Calculated properties

At the DFT-PBEsol level, a thin (311)-oriented layer of Pd (approximately 10 Å thick, with Co on the outermost Pd sites) shows a WF of 4.63 eV.

According to DFT-PBE, a substitutional Ag impurity at the Zn site in alpha-Cl₂Zn (site fraction 1/10) has a calculated largest energy gap near the Fermi level of 2.944 eV and a calculated E_gap (HOMO-LUMO) of 0.572 eV.

According to DFT-PBEsol, the (11-20) surface of PbSnSSe (R3m) (12.6 Å film) has an E_vac − E_VBM of 4.68 eV.

According to PBE+D2, In substituting for Mo in MoOSe (P213) (25% In) has a mean density of states in a window of roughly ±0.4 eV centred on EF of 0.643 states/eV per atom.

According to DFT-PBEsol, BaO₂Zn (P3₁21) has a lattice parameter a of 5.879 Å, a c lattice constant of 6.717 Å, a D_calc of 5.815 g/cm³, an average nearest-neighbor distance of 2.105 Å and a minimum nearest-neighbour distance of 1.922 Å. Experiment gives BaO2Zn (P3121) a = 5.886 Å (hexagonal, distorted low-quartz type).

According to MACE-MPA-0 (machine-learned potential), GeSi₇Ta₂W₂ (Cm) has an incompressibility of 238 GPa.

According to SevenNet-l3i5 (machine-learned potential), the (010) surface of K2BiSbTe4 (C2/m) (6.7 Å film) has a surface formation energy of 0.34 J/m^2.

At the r2SCAN+D4 level, a two-dimensional (2D) nanosheet of rhombohedral Bi₂Te₃ (R-3m) (2-layer slab) shows an E_vac − E_VBM of 5.31 eV. Experiment gives Bi2Te3 (R-3m) an ionisation energy of 5.3 eV (photoemission threshold).

At the revPBE level, a thin (111)-oriented layer of Rh (approximately 9 Å thick, with Co on the outermost Rh sites) shows a WF of 4.55 eV.

At the hybrid DFT (HSE06) level, chalcopyrite MgN₂Si shows a calculated band-gap energy of 4.72 eV. When MgN2Si (wurtzite-type superstructure, orthorhombic, Pna21) is measured, the band gap is 5.6 eV (powder, X-ray absorption and emission spectroscopy).

At the hybrid DFT (HSE06) level, spinel Cr₂Se₄Zn shows a calculated band-gap energy of 1.19 eV. In the lab, it shows an optical gap of 1.28 eV (spinel, optical measurement).

According to r2SCAN+rVV10, a two-dimensional (2D) nanosheet of CdI2-type FeI₂ (1 monolayer) has a mean density of states in a window of roughly ±0.2 eV centred on EF of 0.888 states/eV per atom, a spin polarization near the Fermi level of -100 % and a largest local spin magnetic moment μ_spin of 3.506 Bohr magnetons.

According to r2SCAN+D3(BJ), a two-dimensional (2D) nanosheet of SSeW (Cm) (2-layer slab) has an average nearest-neighbor distance of 2.451 Å, a geometric thickness (center to center of the outermost atoms) of 9.872 Å and an average interlayer distance d of 6.418 Å.

At the DFT-PBE level, Pb2AlTaO6 (Fm-3m) shows a directional harmonic mean hole mass ⟨1/mh*⟩⁻¹ of 0.445 m_e.

At the DFT-PBEsol level, AuScSi (P-6m2) shows a calculated band-gap energy of 0.00 eV.

According to PBE+D3(BJ), a two-dimensional (2D) nanosheet of HfNbS₆Zr (Cm) (1 monolayer) has a ΔEf of -1.38 eV atom⁻¹.

At the vdW-DF-cx level, the (100) Ge₂MoSi₂Ti surface (C2) (8.4 Å thick layer) shows a WF of 4.34 eV.

At the DFT (LDA) level, the (10-10) surface of NbC (P63/mmc) (12.8 Å film) shows a WF of 4.01 eV. Measurements on NbC (Fm-3m) find a work function of 4.02 eV (298 K).

According to DFT (r2SCAN), Ge substituting for In (site 1 of 2) in In2Ga3As5 (Cm) (25% Ge) has a lattice parameter a of 13.65 Å, a unit cell dimension b of 4.125 Å, a c lattice constant of 10.13 Å, a doped-site bond distance d_avg, averaged over the 4 nearest neighbours of 2.522 Å and a relative change in volume per atom of -0.557 %.

At the HSEsol level, a neutral Se vacancy (site 5 of 6) in MgCd4ZnSe6 (Cm) (36-atom cell) shows a calculated largest energy gap near the Fermi level of 2.282 eV and a calculated E_gap (HOMO-LUMO) of 2.282 eV.

At the HSE06@PBE level, a sheet of Ge2SeTe (P21/m) (2 layers) (remark: doubtful: the cells may differ in a second way, such as a distortion that only some of them made, so their differences needn't come from the stated change) shows a calculated band-gap energy of 0.64 eV.

At the DFT-PBEsol level, the (100) tetragonal HfO₂ surface (8.8 Å thick layer) (remark: doubtful: it includes the strain energy of another functional's geometry) shows a surface formation energy of 1.58 J/m^2.

At the DFT-PBE level, the (001) LuNaO₂ surface (I4₁/amd) (10.1 Å thick layer) shows a surface formation energy of 0.82 J/m^2.

According to LAK, neutral antisite Si on the Sn sublattice (site 2 of 2) in Ge₅Si₅Sn₂ (P1) (36-atom cell, chemical potentials of the pure elements) (remark: doubtful: it includes the strain energy of another functional's geometry) has an energy of formation of -0.77 eV.

According to DFT (LDA), Cd substituting for Al in theta-Al2Cu (I4/mcm) (1 in 16) (remark: doubtful: it includes the strain energy of another functional's geometry) has a ΔE_sub of 0.69 eV.

According to DFT-PBEsol, HfNbO₄ (P-4m2) has a V/N of 10.5 A^3/atom.

At the DFT-PBE level, a neutral Ir vacancy in AgBi₂IrLu₂ (R3m) (supercell of 24 atoms) shows a mean density of states in a window of roughly ±0.4 eV centred on EF of 0.216 states/eV per atom.

At the DFT-PBE level, C₅Hf₃Ta₅ (Cm) shows a mean density of states in a window of roughly ±0.4 eV centred on EF of 0.394 states/eV per atom.

According to DFT-PBEsol, a substitutional Zr impurity at the vanadium site in rocksalt CV (Fm-3m) (site fraction 1/16) has a mean density of states in a window of roughly ±0.4 eV centred on EF of 0.529 states/eV per atom.

According to DFT-PBE, neutral antisite Si on the Ge sublattice (site 2 of 2) in Ge₂N₄Si (P2₁/m) (28-atom cell, chemical potentials of the pure elements) (remark: doubtful: it includes the strain energy of another functional's geometry) has an energy of formation of -2.53 eV.

At the DFT (r2SCAN) level, the (001) rutile GeO₂ surface (5.8 Å thick layer) shows a surface formation energy of 1.40 J/m^2.

According to DFT-PBEsol, Ti substituting for Ga in In2GaAlSb4 (P-4m2) (1 in 4) has a lattice parameter a of 4.495 Å, a c lattice constant of 12.62 Å, a doped-site bond distance d_avg, averaged over the 4 nearest neighbours of 2.691 Å and a relative change in volume per atom of 0.611 %.